First-principles data

Compound; Space group; System; experimental value; Theory; Remark; Result
Mg3RhCd2; P4/mmm; -; -; PET-OMAD-S (machine-learned potential); -; atomic volume 18 Å³/atom
WMoPt2; #139; -; -; LAK; -; atomic volume 16 Å³/atom
SrHfP2O8; #147; -; -; HISS+SOC; -; Debye temperature Θ_D from the average sound velocity 437.1 K
ScIr2In; #225; lattice fixed to that of ScNi2In; -; r²SCAN; -; "DOS near E_F (about ±0.2 eV) 0.111 states/eV per atom; Drude plasma energy ħω_p averaged over directions 2.693 eV; mean ρ_0 × λ over crystal directions 50.18 10⁻¹⁶ Ω m²"
Hg2SeTe; #156; +2.25% uniaxial deformation along [1-100]; -; r²SCAN; -; ⟨ε_⊥⟩ -0.816 %
HfAg2In; #225; -; -; WC; doubtful: it includes the strain energy of another functional's geometry; enthalpy of formation -0.1 eV/atom
rock salt GaN; -; +1% uniaxial deformation along [001]; unstrained GaN (P63mc): volume = 11.52 Å³/atom (diffraction); GFN1-xTB (tight binding); -; atomic volume 11 Å³/atom
NiSi2; #225; (111) biaxial strain, ε = +3.6%; unstrained NiSi2 (Fm-3m): volume = 13.17 Å³/atom (diffraction); DFT-LDA; -; atomic volume 13 Å³/atom
InGa5PSb5; #25; -; -; GGA-PBEsol; without LO-TO splitting; ω_max(Γ) 300 1/cm
NbVN2; #156; lattice fixed to that of NbAlN2; -; GGA-PBEsol; -; "average distance from each atom to its closest neighbor 1.896 Å; mean distance between the vanadium site and the 4 closest atoms 1.907 Å"
Sc2HfN; #71; (001) biaxial strain, ε = +1.2%; -; HSE; -; atomic volume 18 Å³/atom
V2N; #58; -; V2N (P-31m): formation enthalpy = -264.5 kJ/mol (298 K); RPA@r²SCAN; -; enthalpy of formation -1.0 eV/atom